Simulation summary

Q: What does r2SCAN meta-GGA give for Co6 Sn1 Zr12 in Im-3?
A: The bulk modulus −V(∂P/∂V) is 106 GPa.

Task: estimate the r2SCAN meta-GGA result for BaLaSn2 in Cmcm.
Answer: plasma frequency 1.69 eV, root-mean-square Fermi velocity 2.93 ×10⁵ m/s, ρλ 55.6 ×10⁻¹⁶ Ω m², minimum plasma energy ħω_p 1.43 eV, ωp,max 1.86 eV and figure of merit ρλ along the optimal transport axis 48.0 ×10⁻¹⁶ Ω m²

Q: What does r2SCAN meta-GGA give for La3CrWO6S3 in P63/m?
A: The stiffness coefficient c11 is 194 GPa, the stiffness coefficient c12 is 77.7 GPa, the stiffness coefficient c13 is 59.1 GPa, the stiffness coefficient c33 is 206 GPa and the stiffness coefficient c44 is 53.8 GPa.

Q: What does r2SCAN+U give for Ba1 F7 Mg1 Mo1 in P2_1/c?
A: The shortest Mg–F bond length is 1.91 Å, the shortest Mo–F bond length is 2.03 Å and the shortest Ba–F bond length is 2.61 Å.

Task: estimate the r2SCAN meta-GGA result for quaternary Heusler MnCoNiSn.
Answer: 400–700 nm absorption cross section per volume of a sphere in water in the small-particle limit 14 μm²/μm³ and 700–1350 nm absorption cross section per volume of a sphere in water in the small-particle limit 9.8 μm²/μm³

Task: estimate the HSE06 hybrid DFT result for F1 Mn3 O5 in C2/m.
Answer: largest absolute integrated magnetization in any Mn atomic sphere 3.36 Bohr magnetons and largest absolute integrated magnetization in any O atomic sphere 0.11 Bohr magnetons

Task: estimate the r2SCAN meta-GGA result for KNa(O2)3 in P-1.
Answer: smallest oxygen–oxygen separation d_min 1.27 Å, shortest Na–O bond length 2.42 Å and shortest K–O bond length 2.68 Å

Task: estimate the r2SCAN meta-GGA result for Heusler CuAuZn2 in Fm-3m.
Answer: Cu 3d partial density of states at the Fermi level per eV per Cu atom 0.064, Au 5d partial density of states at the Fermi level per eV per Au atom 0.055 and Zn 3d partial density of states at the Fermi level per eV per Zn atom 0.005

Q: What does r2SCAN meta-GGA give for C1 Co3 In1 in Pm-3m?
A: The shortest Co–C bond length is 1.91 Å and the shortest Co–In bond length is 2.71 Å.

Task: estimate the r2SCAN with spin–orbit coupling result for La1 O6 Rh1 Te1 in P-31c.
Answer: spin-splitting energy ΔE (VB) 0.00 meV, valence-band spin-splitting coefficient α 0.00 eV Å, spin-orbit-induced spin splitting in the conduction band 0.00 meV and k-linear conduction-band spin-splitting coefficient 0.00 eV Å

Q: What does r2SCAN meta-GGA give for trigonal silver fulminate (AgCNO) in R-3?
A: The effective mass of holes in the a–b plane is 11 m_e and the hole mass parallel to the c-axis is 2.5 m_e.

Task: estimate the r2SCAN meta-GGA result for Au1 La2 Pt3 Sn4 in P-4m2.
Answer: ΔHf -0.9 eV atom⁻¹

Q: What does r2SCAN meta-GGA give for Ge1 Pt3 Sr2 in R-3m?
A: The interband contribution to ε2 at 3 eV is 8.5 and the interband contribution to ε2 at 5 eV is 5.4.

Task: estimate the r2SCAN+rVV10 result for C15H14Br2O4 in P-1.
Answer: average partial charge on carbon by Bader partitioning 0.27 e, average partial charge on hydrogen by Bader partitioning 0.05 e, average partial charge on oxygen by Bader partitioning -1.15 e and average partial charge on bromine by Bader partitioning -0.10 e

Task: estimate the r2SCAN+rVV10 result for C10H8Br2N2Zn in P-1.
Answer: volume per atom 12 Å³ per atom
In the lab, it shows a volume of 12.95 Å³/atom (212 K, diffraction).

Q: What does r2SCAN meta-GGA give for CoAuSe2 in P21/m?
A: The computed Eg^SOC is 0.00 eV.

Q: What does r2SCAN meta-GGA give for Sn3 Zr5 in P6_3/mcm?
A: The interband contribution to ε2 at 3 eV is 12 and the interband contribution to ε2 at 5 eV is 11.

Task: estimate the r2SCAN+rVV10 shifted to the HSE06 gap result for C14H10N4O3 in P-1.
Answer: n∞ 2.07, electronic part of the relative permittivity (εel) 4.28, RI at 589 nm 2.44, long-wavelength birefringence 0.966, Δn(589 nm) 1.594 and absorption threshold for vertical transitions at α = 1 μm⁻¹ 2.36 eV

Task: estimate the HSE06 hybrid DFT result for Al1 I1 Mg1 O6 in P-31c.
Answer: computed VBM–CBM gap 4.7 eV

Task: estimate the r2SCAN+U+rVV10 shifted to the HSE06 gap result for Br3 I4 Te1 Ti3 in P3m1.
Answer: ordinary-ray index of refraction at a wavelength of 589 nm 2.83 and index of refraction along c at a wavelength of 589 nm 2.57

Task: estimate the r2SCAN meta-GGA result for NiPdAu2 in P4/mmm.
Answer: volume per atom 15 Å³ per atom

Q: What does r2SCAN+rVV10 give for Rb1 S1 Si1 Te2 Tl1 in C2/m?
A: The ΔHf is -0.7 eV atom⁻¹.

Q: What does r2SCAN meta-GGA give for Ca1 Na2 O8 S2 in C2/c?
A: The shortest S–O bond length is 1.48 Å, the shortest Ca–O bond length is 2.33 Å and the shortest Na–O bond length is 2.33 Å.

Q: What does r2SCAN meta-GGA give for NiCuZn2 in P4/mmm?
A: The plasma frequency is 7.39 eV, the root-mean-square Fermi velocity is 7.67 ×10⁵ m/s, the ρλ is 7.18 ×10⁻¹⁶ Ω m², the minimum plasma energy ħω_p is 7.14 eV, the ωp,max is 7.86 eV and the figure of merit ρλ along the optimal transport axis is 7.08 ×10⁻¹⁶ Ω m².

Task: estimate the r2SCAN shifted to the HSE06 gap result for Li3N in P6/mmm.
Answer: ordinary-ray index of refraction at a wavelength of 589 nm 2.49 and index of refraction along c at a wavelength of 589 nm 2.40
When Li3N (P6/mmm) is measured, the refractive index is 2.12 (at 589 nm, only one index listed) and the refractive index is 2.12 (at 589 nm).

Q: What does r2SCAN+rVV10 give for the 119Sn Mössbauer spectrum of Pb3Sn4S8 in C2/m?
A: The ⟨δ⟩ relative to CaSnO3 or SnO2 is 3.20 mm/s.

Q: What does r2SCAN meta-GGA give for Hf3 Te1 in I-4?
A: The Hf 5d partial density of states at the Fermi level per eV per Hf atom is 0.67, the Te 5s partial density of states at the Fermi level per eV per Te atom is 0.015 and the Te 5p partial density of states at the Fermi level per eV per Te atom is 0.063.

Q: What does r2SCAN+rVV10 give for C10H16Br2N2O2S in P-1?
A: The ΔHf is -0.2 eV atom⁻¹.

Task: estimate the r2SCAN meta-GGA result for YMgPdPt in F-43m.
Answer: g(EF) 0.51 per eV per atom

Q: What does r2SCAN meta-GGA give for O6 Pu1 Rh1 Zn1 in P-31c?
A: The shortest Rh–O bond length is 2.01 Å, the shortest Pu–O bond length is 2.03 Å and the shortest Zn–O bond length is 2.10 Å.

Task: estimate the r2SCAN meta-GGA result for Rh2 Zn3 in P4/m.
Answer: ΔHf -0.4 eV atom⁻¹

Task: estimate the r2SCAN meta-GGA result for Ge4 Ir3 Ru1 Y2 in P-4m2.
Answer: Y 4d partial density of states at the Fermi level per eV per Y atom 0.60, Ru 4d partial density of states at the Fermi level per eV per Ru atom 0.48, Ir 5d partial density of states at the Fermi level per eV per Ir atom 0.36, Ge 4s partial density of states at the Fermi level per eV per Ge atom 0.040 and Ge 4p partial density of states at the Fermi level per eV per Ge atom 0.28